Relaxed structures from a DFT study of Fe on In's site in In2O3 (Ia-3)

They can include metastable forms and reference structures, such as a clean host or a free molecule. Learned potentials proposed many of the starting structures, and made any amorphous part.

A periodic cell (FeIn31O48, charge +3, net moment 2 μB), relaxed in HSE06:
80
Lattice="0 0 -10.1568 0 10.1568 0 10.1568 0 0" pbc="T T T"
In 7.636 2.163 -10.137
In 2.533 2.887 -10.103
O 8.904 8.93 -9.396
O 3.698 1.365 -9.202
O 6.521 3.728 -9.179
O 1.414 6.496 -9.194
O 9.399 1.249 -8.934
O 1.221 9.4 -8.908
O 0.954 3.699 -8.791
O 8.801 6.136 -8.769
O 6.048 6.525 -8.826
O 4.015 8.765 -8.812
O 6.491 0.964 -8.739
O 3.732 4.123 -8.727
In 5.096 2.564 -7.958
In 0.015 7.631 -7.991
In 2.886 0.054 -7.628
In 2.203 5.104 -7.602
In 7.295 5.098 -7.644
In 7.993 10.135 -7.638
In 0.047 2.537 -7.275
In 5.024 7.617 -7.3
O 1.364 0.957 -6.465
O 8.83 4.11 -6.53
O 3.737 6.058 -6.482
O 9.183 8.742 -6.493
O 6.422 9.149 -6.527
O 4.129 1.436 -6.425
O 6.063 3.693 -6.425
O 0.973 6.519 -6.428
O 8.761 1.354 -6.137
O 6.481 6.423 -6.065
O 3.628 8.833 -6.051
O 1.433 3.73 -6.03
In 5.077 -0.001 -5.081
In 10.155 -0.001 -5.081
In 2.548 2.198 -5.071
In 7.63 2.876 -5.1
In 5.077 5.078 -5.081
In 10.155 5.078 -5.081
In 2.525 7.279 -5.062
In 7.607 7.957 -5.09
O 6.526 1.322 -4.111
O 3.673 3.733 -4.096
O 8.722 6.426 -4.131
O 1.393 8.801 -4.029
O 0.971 1.413 -3.666
O 9.18 3.636 -3.734
O 6.418 4.098 -3.679
O 4.091 6.463 -3.736
O 6.027 8.719 -3.737
O 8.791 9.199 -3.696
O 3.732 1.006 -3.635
O 1.325 6.045 -3.631
In 5.13 2.539 -2.862
In 10.109 7.62 -2.885
In 7.951 5.053 -2.56
In 2.16 0.016 -2.526
In 2.858 5.057 -2.517
In 7.27 10.103 -2.534
In 10.135 2.524 -2.171
In 5.06 7.592 -2.204
O 6.136 1.391 -1.351
O 1.352 4.017 -1.392
O 6.422 6.034 -1.434
O 9.2 6.457 -1.369
O 3.667 9.193 -1.425
O 8.931 0.761 -1.255
O 4.106 3.632 -1.336
O 0.765 8.904 -1.232
O 8.74 3.662 -0.967
O 3.633 6.428 -0.984
O 6.457 8.792 -0.96
O 1.247 1.224 -0.758
In 7.622 7.271 -0.057
Fe 0.001 0.004 0.001
In 5.077 0 -0.003
In 5.077 5.078 -0.003
In 10.155 5.078 -0.002
In 2.516 7.993 -0.029

A periodic cell (FeIn31O48, charge -3, net moment 4 μB), relaxed in HSE06:
80
Lattice="0 0 -10.1568 0 10.1568 0 10.1568 0 0" pbc="T T T"
In 7.643 2.174 -10.151
In 7.631 7.294 -10.148
O 3.656 1.338 -9.188
O 6.501 3.729 -9.189
O 1.427 6.412 -9.195
O 8.735 8.804 -9.172
O 9.182 1.404 -8.823
O 0.97 3.654 -8.82
O 6.052 6.5 -8.817
O 4.114 8.732 -8.824
O 6.415 0.965 -8.731
O 3.734 4.103 -8.738
O 8.822 6.038 -8.736
O 1.342 9.173 -8.741
In 5.079 2.534 -7.965
In 0.007 7.643 -7.984
In 2.193 5.08 -7.625
In 7.278 5.074 -7.626
In 2.859 10.146 -7.637
In 7.981 10.141 -7.647
In 10.146 2.519 -7.301
In 5.081 7.622 -7.281
O 1.338 0.97 -6.504
O 8.814 4.099 -6.506
O 3.738 6.05 -6.506
O 6.424 9.185 -6.504
O 4.102 1.421 -6.424
O 6.05 3.651 -6.42
O 0.969 6.501 -6.429
O 9.192 8.728 -6.412
O 1.42 3.735 -6.057
O 6.504 6.416 -6.053
O 3.653 8.815 -6.057
O 8.731 1.334 -6.05
In -0.001 0 -5.081
In 5.077 -0.001 -5.081
In 2.533 2.194 -5.081
In 7.623 2.877 -5.078
In 5.077 5.078 -5.081
In 10.155 5.078 -5.081
In 2.531 7.28 -5.084
In 7.621 7.961 -5.082
O 6.502 1.342 -4.105
O 3.651 3.74 -4.109
O 8.734 6.421 -4.104
O 1.423 8.823 -4.112
O 3.73 0.971 -3.658
O 0.962 1.429 -3.75
O 9.186 3.655 -3.733
O 6.416 4.105 -3.655
O 1.34 6.057 -3.656
O 4.104 6.505 -3.742
O 6.052 8.735 -3.738
O 8.816 9.186 -3.658
In 5.074 2.534 -2.88
In 0.008 7.637 -2.861
In 2.173 0.015 -2.515
In 7.295 0.011 -2.524
In 2.876 5.082 -2.536
In 7.961 5.076 -2.537
In 10.147 2.514 -2.178
In 5.075 7.622 -2.196
O 8.812 0.983 -1.42
O 1.333 4.118 -1.426
O 6.42 6.053 -1.424
O 3.739 9.191 -1.431
O 6.04 1.423 -1.337
O 4.102 3.656 -1.345
O 9.184 6.502 -1.341
O 0.972 8.752 -1.339
O 1.419 1.352 -0.99
O 8.727 3.744 -0.967
O 3.653 6.427 -0.973
O 6.498 8.818 -0.974
In 5.077 -0.001 -0.003
Fe 10.155 0 -0.003
In 2.523 2.862 -0.014
In 5.077 5.078 -0.003
In 10.155 5.078 -0.003
In 2.512 7.983 -0.011

A periodic cell (FeIn31O48, charge +1, net moment 2 μB), relaxed in HSE06:
80
Lattice="0 0 -10.1568 0 10.1568 0 10.1568 0 0" pbc="T T T"
In 7.652 2.153 -10.134
In 2.519 2.868 -10.126
O 8.89 8.922 -9.368
O 3.686 1.357 -9.203
O 6.524 3.728 -9.187
O 1.416 6.473 -9.192
O 9.355 1.277 -8.911
O 1.236 9.365 -8.896
O 0.957 3.692 -8.802
O 8.807 6.117 -8.756
O 6.052 6.526 -8.832
O 4.037 8.753 -8.811
O 6.466 0.966 -8.739
O 3.728 4.112 -8.732
In 5.094 2.555 -7.957
In 0.021 7.65 -8.003
In 8.002 10.136 -7.654
In 2.866 0.032 -7.638
In 2.202 5.097 -7.604
In 7.278 5.098 -7.625
In 0.031 2.52 -7.292
In 5.059 7.623 -7.284
O 1.356 0.956 -6.469
O 8.827 4.103 -6.528
O 3.735 6.061 -6.496
O 9.191 8.737 -6.476
O 6.428 9.184 -6.527
O 4.111 1.426 -6.43
O 6.059 3.663 -6.423
O 0.971 6.523 -6.431
O 8.751 1.348 -6.115
O 6.492 6.421 -6.063
O 3.631 8.829 -6.057
O 1.425 3.729 -6.047
In 5.078 -0.001 -5.081
In 10.155 -0.001 -5.081
In 2.553 2.202 -5.062
In 7.622 2.876 -5.098
In 5.077 5.078 -5.081
In 10.155 5.078 -5.081
In 2.533 7.28 -5.064
In 7.601 7.955 -5.099
O 6.523 1.327 -4.105
O 3.663 3.734 -4.099
O 8.729 6.428 -4.114
O 1.403 8.808 -4.049
O 0.964 1.418 -3.684
O 9.183 3.633 -3.73
O 6.419 4.096 -3.666
O 4.095 6.492 -3.738
O 6.044 8.729 -3.732
O 8.799 9.2 -3.692
O 3.726 0.971 -3.636
O 1.327 6.053 -3.634
In 5.095 2.533 -2.877
In 10.125 7.636 -2.869
In 7.952 5.06 -2.558
In 2.153 0.019 -2.508
In 2.876 5.058 -2.537
In 7.288 10.124 -2.524
In 10.132 2.506 -2.158
In 5.06 7.601 -2.205
O 6.116 1.402 -1.351
O 1.347 4.038 -1.406
O 6.426 6.045 -1.429
O 9.197 6.465 -1.359
O 3.689 9.191 -1.424
O 8.917 0.793 -1.266
O 4.102 3.63 -1.329
O 0.802 8.88 -1.251
O 8.737 3.684 -0.969
O 3.63 6.428 -0.975
O 6.469 8.8 -0.959
O 1.263 1.234 -0.791
Fe 0 0.002 -0.001
In 5.077 -0.001 -0.003
In 5.077 5.078 -0.003
In 10.155 5.078 -0.003
In 7.634 7.289 -0.035
In 2.502 8.003 -0.029

A periodic cell (FeIn31O48, charge +1, net moment 4 μB), relaxed in HSE06 with forces of up to 0.21 eV/Å left:
80
Lattice="0 0 -10.1568 0 10.1568 0 10.1568 0 0" pbc="T T T"
In 7.641 2.173 -10.103
In 2.525 2.88 -10.121
O 8.892 8.928 -9.374
O 3.675 1.36 -9.205
O 6.509 3.742 -9.178
O 1.413 6.483 -9.196
O 1.243 9.366 -8.893
O 9.243 1.388 -8.818
O 0.962 3.702 -8.802
O 8.803 6.126 -8.755
O 6.049 6.528 -8.831
O 4.028 8.753 -8.817
O 6.434 0.959 -8.733
O 3.727 4.115 -8.733
In 5.087 2.557 -7.955
In 0.021 7.644 -7.998
In 2.875 0.035 -7.63
In 7.987 0.029 -7.622
In 2.195 5.095 -7.608
In 7.272 5.101 -7.619
In 0.004 2.545 -7.274
In 5.06 7.63 -7.287
O 1.352 0.961 -6.475
O 8.814 4.123 -6.511
O 3.734 6.056 -6.502
O 9.184 8.752 -6.498
O 6.43 9.19 -6.518
O 4.108 1.426 -6.431
O 6.053 3.665 -6.42
O 0.97 6.517 -6.437
O 6.49 6.429 -6.062
O 3.643 8.827 -6.062
O 8.751 1.353 -6.046
O 1.42 3.727 -6.043
In 5.077 0 -5.081
In 10.156 -0.001 -5.081
In 2.547 2.194 -5.063
In 7.614 2.883 -5.085
In 5.077 5.078 -5.081
In 10.155 5.078 -5.081
In 2.541 7.273 -5.077
In 7.608 7.962 -5.099
O 6.511 1.329 -4.099
O 3.665 3.727 -4.1
O 8.734 6.429 -4.118
O 1.403 8.803 -4.116
O 0.97 1.404 -3.664
O 9.184 3.639 -3.725
O 6.42 4.099 -3.66
O 1.34 6.032 -3.651
O 4.101 6.491 -3.742
O 6.046 8.73 -3.731
O 8.802 9.195 -3.687
O 3.725 0.966 -3.643
In 5.094 2.526 -2.875
In 10.15 7.612 -2.888
In 7.959 5.061 -2.554
In 2.883 5.055 -2.543
In 2.167 10.127 -2.54
In 7.279 10.121 -2.531
In 10.133 2.511 -2.164
In 5.068 7.599 -2.207
O 1.352 4.03 -1.407
O 6.427 6.041 -1.429
O 9.192 6.454 -1.359
O 3.72 9.197 -1.429
O 8.911 0.791 -1.269
O 6.125 1.404 -1.345
O 4.106 3.628 -1.331
O 0.912 8.768 -1.344
O 8.741 3.673 -0.966
O 3.645 6.414 -0.984
O 6.48 8.796 -0.956
O 1.262 1.228 -0.786
In 2.513 7.984 -0.059
In 5.077 0 -0.003
Fe 10.156 0.001 -0.001
In 5.077 5.078 -0.003
In 10.155 5.078 -0.003
In 7.629 7.276 -0.041

A periodic cell (FeIn31O48, net moment 5 μB), relaxed in DD-RSH-CAM:
80
Lattice="0 0 -10.1568 0 10.1568 0 10.1568 0 0" pbc="T T T"
In 2.525 2.87 -10.151
In 7.644 2.163 -10.146
O 8.803 8.853 -9.271
O 3.682 1.354 -9.19
O 6.505 3.724 -9.185
O 1.414 6.45 -9.192
O 9.267 1.352 -8.856
O 0.968 3.683 -8.805
O 8.809 6.074 -8.75
O 6.054 6.503 -8.817
O 4.081 8.747 -8.812
O 1.301 9.269 -8.807
O 6.45 0.967 -8.745
O 3.727 4.107 -8.744
In 5.086 2.542 -7.964
In 0.012 7.645 -7.996
In 2.869 0.009 -7.633
In 2.194 5.087 -7.616
In 7.275 5.084 -7.624
In 7.992 10.143 -7.647
In 0.008 2.525 -7.289
In 5.071 7.621 -7.279
O 1.353 0.969 -6.476
O 8.813 4.101 -6.505
O 3.731 6.055 -6.495
O 9.188 8.742 -6.454
O 6.432 9.182 -6.509
O 4.106 1.415 -6.431
O 6.054 3.664 -6.428
O 0.973 6.505 -6.435
O 8.747 1.347 -6.076
O 1.414 3.728 -6.052
O 6.491 6.425 -6.057
O 3.653 8.815 -6.057
In 5.077 0 -5.081
In 10.155 0 -5.081
In 2.542 2.194 -5.072
In 7.62 2.88 -5.087
In 5.077 5.078 -5.081
In 10.155 5.078 -5.081
In 2.535 7.276 -5.075
In 7.613 7.962 -5.09
O 6.502 1.342 -4.104
O 3.663 3.732 -4.104
O 8.74 6.428 -4.11
O 1.408 8.809 -4.085
O 3.723 0.974 -3.653
O 0.966 1.414 -3.708
O 9.181 3.651 -3.727
O 6.424 4.101 -3.667
O 1.341 6.055 -3.657
O 4.101 6.492 -3.734
O 6.048 8.741 -3.731
O 8.802 9.187 -3.685
In 5.083 2.535 -2.883
In 10.146 7.631 -2.873
In 2.162 0.013 -2.514
In 2.879 5.072 -2.538
In 7.961 5.069 -2.545
In 7.285 10.148 -2.528
In 10.142 2.511 -2.166
In 5.068 7.614 -2.197
O 8.853 0.887 -1.354
O 1.346 4.082 -1.411
O 6.427 6.049 -1.418
O 9.186 6.473 -1.356
O 3.704 9.189 -1.417
O 6.073 1.409 -1.349
O 4.101 3.654 -1.345
O 0.887 8.804 -1.305
O 8.741 3.705 -0.97
O 3.649 6.432 -0.977
O 6.472 8.803 -0.972
O 1.351 1.302 -0.89
In 5.077 0 -0.003
Fe 10.155 -0.001 -0.002
In 5.077 5.078 -0.003
In 10.155 5.078 -0.003
In 7.63 7.286 -0.012
In 2.51 7.993 -0.015

A periodic cell (FeIn31O48, charge +3), relaxed in DD-RSH-CAM with forces of up to 0.18 eV/Å left:
80
Lattice="0 0 -10.1568 0 10.1568 0 10.1568 0 0" pbc="T T T"
In 10.152 5.079 -10.156
In 7.646 2.161 -10.135
In 2.526 2.874 -10.113
Fe 0.006 10.146 -10.147
O 8.915 8.928 -9.373
O 3.694 1.365 -9.207
O 6.509 3.727 -9.18
O 1.401 6.487 -9.189
O 9.359 1.248 -8.92
O 1.225 9.376 -8.92
O 6.48 0.968 -8.756
O 0.956 3.699 -8.795
O 8.793 6.129 -8.766
O 6.043 6.518 -8.826
O 4.022 8.767 -8.8
O 3.72 4.112 -8.739
In 5.094 2.556 -7.955
In 0.012 7.646 -8.006
In 8.002 10.144 -7.651
In 2.863 0.042 -7.633
In 2.199 5.097 -7.605
In 7.271 5.102 -7.627
In 0.04 2.528 -7.287
In 5.055 7.626 -7.282
O 1.361 0.961 -6.457
O 8.821 4.114 -6.518
O 3.729 6.067 -6.488
O 9.187 8.753 -6.488
O 6.432 9.181 -6.517
O 4.107 1.419 -6.44
O 6.064 3.673 -6.429
O 0.976 6.513 -6.435
O 8.761 1.363 -6.128
O 6.48 6.429 -6.068
O 1.42 3.724 -6.048
O 3.642 8.822 -6.049
In 5.077 0.001 -5.085
In 10.156 0.003 -5.082
In 2.552 2.202 -5.063
In 7.621 2.886 -5.103
In 5.078 5.076 -5.079
In 10.155 5.077 -5.082
In 2.533 7.273 -5.062
In 7.603 7.952 -5.1
O 6.514 1.331 -4.115
O 3.671 3.729 -4.09
O 8.74 6.437 -4.112
O 1.388 8.791 -4.045
O 0.968 1.401 -3.664
O 9.177 3.647 -3.73
O 6.424 4.088 -3.672
O 4.088 6.485 -3.734
O 6.046 8.736 -3.729
O 8.794 9.2 -3.697
O 3.724 0.974 -3.648
O 1.334 6.04 -3.646
In 5.099 2.532 -2.885
In 10.12 7.627 -2.87
In 7.951 5.061 -2.557
In 2.152 0 -2.52
In 2.883 5.056 -2.535
In 7.285 10.109 -2.53
In 10.139 2.518 -2.163
In 5.061 7.603 -2.204
O 6.138 1.392 -1.365
O 1.362 4.022 -1.392
O 6.433 6.048 -1.424
O 9.197 6.457 -1.366
O 3.674 9.19 -1.408
O 4.112 3.639 -1.335
O 8.938 0.781 -1.233
O 0.803 8.899 -1.247
O 8.753 3.67 -0.972
O 3.643 6.43 -0.982
O 6.458 8.795 -0.962
O 1.227 1.216 -0.775
In 5.08 5.08 -0.002
In 7.629 7.289 -0.044
In 2.506 8.001 -0.023
In 5.077 10.154 -0.004

A periodic cell (FeIn31O48, charge +3, net moment 4 μB), relaxed in DD-RSH-CAM with forces of up to 0.13 eV/Å left:
80
Lattice="0 0 -10.1568 0 10.1568 0 10.1568 0 0" pbc="T T T"
In 10.149 5.07 -10.155
In 7.584 2.234 -10.073
In 2.588 2.985 -10.105
In 5.067 5.116 -10.14
Fe 0.023 9.996 -10.021
O 3.65 1.374 -9.223
O 6.464 3.741 -9.184
O 1.405 6.44 -9.188
O 8.8 8.814 -9.242
O 9.23 1.319 -8.978
O 4.032 8.794 -8.861
O 0.967 3.682 -8.811
O 8.803 6.052 -8.773
O 1.288 9.238 -8.762
O 6.418 0.97 -8.72
O 3.738 4.152 -8.708
O 6.064 6.508 -8.708
In 0.002 7.596 -7.956
In 5.056 2.551 -7.944
In 7.309 5.016 -7.684
In 2.837 0.044 -7.634
In 2.195 5.101 -7.595
In 7.957 10.123 -7.65
In 4.95 7.697 -7.366
In 0.006 2.532 -7.306
O 1.332 0.998 -6.46
O 8.813 4.092 -6.535
O 3.807 6.092 -6.489
O 6.404 9.062 -6.525
O 4.088 1.418 -6.443
O 6.037 3.697 -6.438
O 1.002 6.51 -6.424
O 9.185 8.764 -6.436
O 8.729 1.347 -6.125
O 1.416 3.742 -6.053
O 3.609 8.84 -6.078
O 6.699 6.316 -5.908
In 10.154 0.025 -5.083
In 2.539 2.204 -5.075
In 7.588 2.879 -5.126
In 5.002 5.012 -5.06
In 10.149 5.112 -5.114
In 2.539 7.282 -5.062
In 5.046 10.152 -5.102
In 7.667 8.076 -5.038
O 6.476 1.341 -4.132
O 3.633 3.713 -4.076
O 8.717 6.475 -4.126
O 1.378 8.803 -4.101
O 9.133 3.724 -3.799
O 6.029 8.736 -3.752
O 3.728 0.967 -3.664
O 6.401 4.106 -3.68
O 4.099 6.484 -3.739
O 0.985 1.413 -3.62
O 1.331 6.048 -3.644
O 8.814 9.272 -3.611
In 5.085 2.538 -2.875
In 10.15 7.613 -2.857
In 7.909 5.104 -2.57
In 2.21 10.082 -2.59
In 7.192 10.127 -2.575
In 2.881 5.08 -2.537
In 10.143 2.693 -2.334
In 5.064 7.603 -2.198
O 9.121 0.827 -1.499
O 1.352 4.021 -1.412
O 6.42 6.064 -1.378
O 9.18 6.432 -1.37
O 3.714 9.181 -1.432
O 6.195 1.416 -1.348
O 4.126 3.668 -1.331
O 0.892 8.803 -1.298
O 8.736 3.626 -1.015
O 3.644 6.425 -0.974
O 6.48 8.815 -0.972
O 1.521 1.176 -0.702
In 5.07 0.014 -0.015
In 7.627 7.276 -0.011
In 2.505 7.968 -0.026

A periodic cell (FeIn31O48, charge -3), relaxed in DD-RSH-CAM:
80
Lattice="0 0 -10.1568 0 10.1568 0 10.1568 0 0" pbc="T T T"
In 7.669 2.143 -10.144
O 3.675 1.342 -9.192
O 6.508 3.716 -9.191
O 1.422 6.427 -9.202
O 8.789 8.821 -9.236
O 9.231 1.364 -8.835
O 0.975 3.666 -8.816
O 8.819 6.052 -8.754
O 6.06 6.496 -8.822
O 4.101 8.741 -8.825
O 1.332 9.222 -8.794
O 6.436 0.957 -8.745
O 3.734 4.098 -8.746
In 5.091 2.53 -7.973
In 0.024 7.66 -8.015
In 8.01 10.13 -7.675
In 2.195 5.082 -7.628
In 7.285 5.073 -7.635
In 2.859 10.148 -7.649
In 0.001 2.509 -7.309
In 5.08 7.621 -7.29
O 1.351 0.966 -6.492
O 8.817 4.092 -6.51
O 3.738 6.051 -6.504
O 6.437 9.177 -6.513
O 4.106 1.413 -6.433
O 6.059 3.654 -6.429
O 0.976 6.499 -6.442
O 9.197 8.731 -6.441
O 8.749 1.334 -6.066
O 1.421 3.726 -6.061
O 6.499 6.415 -6.065
O 3.658 8.808 -6.066
In 2.539 2.186 -5.076
In 7.63 2.869 -5.087
In 0.002 5.072 -5.086
In 5.081 5.072 -5.086
In 2.532 7.276 -5.086
In 7.623 7.958 -5.096
In 0.003 10.151 -5.086
In 5.081 10.151 -5.087
O 6.504 1.336 -4.107
O 3.663 3.729 -4.108
O 8.741 6.419 -4.112
O 1.413 8.811 -4.106
O 3.725 0.967 -3.659
O 0.965 1.414 -3.732
O 9.186 3.646 -3.73
O 6.424 4.094 -3.668
O 1.345 6.052 -3.663
O 4.102 6.49 -3.743
O 6.056 8.732 -3.74
O 8.811 9.179 -3.68
In 5.081 2.524 -2.882
In 0.004 7.636 -2.864
In 2.152 0.015 -2.498
In 2.877 5.071 -2.538
In 7.967 5.062 -2.544
In 7.303 10.153 -2.523
In 10.139 2.484 -2.157
In 5.071 7.615 -2.2
O 8.83 0.923 -1.378
O 4.102 3.649 -1.35
O 1.343 4.092 -1.418
O 6.428 6.047 -1.426
O 9.187 6.478 -1.356
O 3.726 9.188 -1.428
O 6.061 1.405 -1.348
O 0.932 8.78 -1.337
O 8.74 3.718 -0.971
O 3.654 6.428 -0.981
O 6.487 8.802 -0.98
O 1.373 1.323 -0.937
In 2.518 2.85 -0.01
In 0.003 5.072 -0.008
In 5.081 5.072 -0.008
In 7.644 7.295 -0.006
In 2.493 8.001 -0.029
Fe 0.003 10.151 -0.008
In 5.081 10.151 -0.008

A periodic cell (FeIn31O48, charge +3, net moment 2 μB), relaxed in DD-RSH-CAM with forces of up to 0.14 eV/Å left:
80
Lattice="0 0 -10.1568 0 10.1568 0 10.1568 0 0" pbc="T T T"
In 7.631 7.286 -10.156
In 5.091 0.006 -10.138
In 2.579 2.927 -10.056
In 10.119 5.062 -10.141
O 3.695 1.347 -9.188
O 6.492 3.733 -9.196
O 1.416 6.428 -9.215
O 8.783 8.928 -9.24
O 9.382 1.533 -8.926
O 6.532 0.983 -8.751
O 0.961 3.676 -8.78
O 6.045 6.509 -8.824
O 4.073 8.741 -8.825
O 1.286 9.25 -8.82
O 3.748 4.133 -8.718
O 8.807 6.105 -8.75
In 5.104 2.539 -7.958
In 0.006 7.638 -7.988
In 2.858 0.01 -7.627
In 2.196 5.098 -7.616
In 7.282 5.094 -7.635
In 7.882 10.041 -7.57
In 5.044 7.602 -7.284
In 0.058 2.595 -7.179
O 6.073 3.647 -6.453
O 8.819 4.116 -6.501
O 3.714 6.055 -6.473
O 0.948 6.496 -6.452
O 6.371 9.14 -6.473
O 1.347 0.984 -6.431
O 4.104 1.426 -6.435
O 9.152 8.709 -6.438
O 8.733 1.326 -6.191
O 6.478 6.403 -6.052
O 3.624 8.825 -6.071
O 1.443 3.753 -6.002
In 5.089 5.018 -5.154
In 2.459 7.311 -5.171
In 2.564 2.207 -5.057
In 7.603 2.872 -5.124
In 10.151 5.099 -5.085
In 7.586 7.928 -5.06
In 10.127 10.146 -5.094
In 5.062 10.155 -5.079
O 6.517 1.336 -4.116
O 3.664 3.807 -4.066
O 8.771 6.435 -4.095
O 1.368 8.792 -4.121
O 4.222 6.717 -3.852
O 9.145 3.67 -3.785
O 3.732 1.001 -3.666
O 6.407 4.109 -3.685
O 1.442 6.052 -3.653
O 6.023 8.719 -3.714
O 8.787 9.203 -3.679
O 0.978 1.387 -3.611
In 5.102 2.551 -2.882
In 10.139 7.619 -2.876
In 7.923 5.107 -2.565
In 2.22 10.076 -2.616
In 2.777 4.943 -2.461
In 7.295 10.155 -2.541
In 10.015 2.556 -2.273
In 5.116 7.674 -2.097
O 6.093 1.402 -1.37
O 1.287 3.901 -1.38
O 6.418 6.081 -1.412
O 3.709 9.195 -1.403
O 8.956 0.92 -1.311
O 4.09 3.633 -1.315
O 9.192 6.476 -1.346
O 0.91 8.79 -1.34
O 3.629 6.402 -1.105
O 8.693 3.735 -1.008
O 6.517 8.843 -0.943
O 1.497 1.155 -0.669
In 7.577 2.217 -0.055
Fe 10.143 9.972 -0.052
In 5.087 5.086 -0.011
In 2.527 7.958 -0.016

A periodic cell (FeIn31O48, charge -3, net moment 4 μB), relaxed in DD-RSH-CAM:
80
Lattice="0 0 -10.1568 0 10.1568 0 10.1568 0 0" pbc="T T T"
In 7.64 2.177 -10.152
In 7.628 7.291 -10.146
O 3.659 1.342 -9.185
O 6.493 3.727 -9.186
O 1.418 6.416 -9.192
O 8.733 8.796 -9.162
O 9.165 1.411 -8.809
O 0.973 3.659 -8.817
O 6.052 6.493 -8.811
O 4.115 8.74 -8.818
O 6.417 0.967 -8.74
O 3.73 4.101 -8.744
O 8.816 6.039 -8.743
O 1.354 9.16 -8.738
In 5.078 2.534 -7.967
In 0.006 7.641 -7.981
In 2.191 5.079 -7.625
In 7.276 5.075 -7.625
In 2.862 10.143 -7.634
In 7.979 10.144 -7.644
In 10.144 2.523 -7.297
In 5.081 7.622 -7.279
O 1.342 0.973 -6.5
O 8.808 4.101 -6.498
O 3.733 6.052 -6.5
O 6.427 9.183 -6.496
O 4.1 1.414 -6.428
O 6.051 3.659 -6.425
O 0.971 6.493 -6.432
O 9.189 8.737 -6.415
O 1.414 3.731 -6.059
O 6.497 6.421 -6.054
O 3.661 8.809 -6.057
O 8.739 1.339 -6.047
In -0.001 0 -5.081
In 5.077 0 -5.081
In 2.533 2.192 -5.08
In 7.622 2.879 -5.078
In 5.077 5.078 -5.081
In 10.155 5.078 -5.081
In 2.532 7.277 -5.084
In 7.622 7.963 -5.082
O 6.494 1.348 -4.106
O 3.658 3.735 -4.108
O 8.74 6.425 -4.103
O 1.416 8.817 -4.114
O 3.727 0.974 -3.666
O 0.965 1.42 -3.746
O 9.183 3.663 -3.73
O 6.421 4.104 -3.662
O 1.346 6.055 -3.664
O 4.103 6.498 -3.737
O 6.054 8.741 -3.734
O 8.812 9.183 -3.662
In 5.074 2.534 -2.882
In 0.011 7.633 -2.865
In 2.176 0.012 -2.518
In 7.291 0.013 -2.528
In 2.879 5.081 -2.536
In 7.963 5.076 -2.537
In 10.148 2.515 -2.18
In 5.076 7.622 -2.194
O 8.8 0.996 -1.423
O 4.102 3.663 -1.351
O 1.338 4.117 -1.419
O 6.425 6.055 -1.417
O 0.989 8.745 -1.353
O 3.737 9.189 -1.422
O 6.039 1.415 -1.342
O 9.182 6.498 -1.345
O 1.421 1.36 -1
O 8.736 3.741 -0.97
O 3.661 6.43 -0.976
O 6.495 8.814 -0.976
In 5.077 -0.001 -0.003
Fe 10.155 0 -0.002
In 2.526 2.864 -0.016
In 5.077 5.078 -0.003
In 10.155 5.078 -0.003
In 2.515 7.98 -0.009

A periodic cell (FeIn31O48, charge +1, net moment 2 μB), relaxed in DD-RSH-CAM:
80
Lattice="0 0 -10.1568 0 10.1568 0 10.1568 0 0" pbc="T T T"
In 7.644 2.152 -10.144
In 2.53 2.883 -10.12
O 8.894 8.91 -9.36
O 3.692 1.365 -9.201
O 6.512 3.724 -9.185
O 1.409 6.474 -9.193
O 9.335 1.282 -8.897
O 1.266 9.336 -8.884
O 0.961 3.696 -8.796
O 8.799 6.123 -8.767
O 6.048 6.513 -8.824
O 4.047 8.764 -8.804
O 6.476 0.963 -8.749
O 3.725 4.113 -8.735
In 5.098 2.553 -7.961
In 0.023 7.644 -8.006
In 2.875 0.033 -7.632
In 2.197 5.095 -7.603
In 7.275 5.095 -7.626
In 8.001 10.152 -7.642
In 0.031 2.528 -7.282
In 5.062 7.624 -7.279
O 1.361 0.961 -6.459
O 8.819 4.109 -6.517
O 3.73 6.06 -6.49
O 9.19 8.751 -6.492
O 6.434 9.183 -6.515
O 4.11 1.421 -6.436
O 6.059 3.67 -6.429
O 0.976 6.512 -6.434
O 8.763 1.357 -6.108
O 6.486 6.426 -6.064
O 3.644 8.819 -6.052
O 1.42 3.723 -6.045
In 5.077 0 -5.081
In 10.156 -0.001 -5.081
In 2.553 2.197 -5.06
In 7.619 2.883 -5.099
In 5.077 5.078 -5.081
In 10.155 5.078 -5.081
In 2.535 7.273 -5.064
In 7.602 7.959 -5.101
O 6.511 1.336 -4.11
O 3.668 3.73 -4.098
O 8.735 6.433 -4.116
O 1.392 8.799 -4.054
O 0.965 1.405 -3.669
O 9.178 3.643 -3.728
O 6.424 4.096 -3.671
O 4.096 6.486 -3.733
O 6.044 8.736 -3.727
O 8.793 9.195 -3.702
O 3.72 0.973 -3.647
O 1.335 6.047 -3.645
In 5.092 2.532 -2.884
In 10.123 7.628 -2.88
In 7.957 5.061 -2.559
In 2.153 0.003 -2.521
In 2.88 5.061 -2.536
In 7.279 10.124 -2.529
In 10.131 2.512 -2.156
In 5.057 7.603 -2.201
O 6.107 1.393 -1.358
O 1.355 4.033 -1.395
O 6.429 6.043 -1.427
O 9.194 6.46 -1.365
O 3.679 9.193 -1.413
O 8.888 0.822 -1.278
O 4.106 3.644 -1.337
O 0.821 8.872 -1.266
O 8.745 3.683 -0.969
O 3.642 6.432 -0.977
O 6.462 8.791 -0.96
O 1.259 1.245 -0.799
Fe -0.001 0 -0.002
In 5.077 0 -0.003
In 5.077 5.078 -0.003
In 10.155 5.078 -0.002
In 7.624 7.274 -0.042
In 2.509 8.005 -0.018
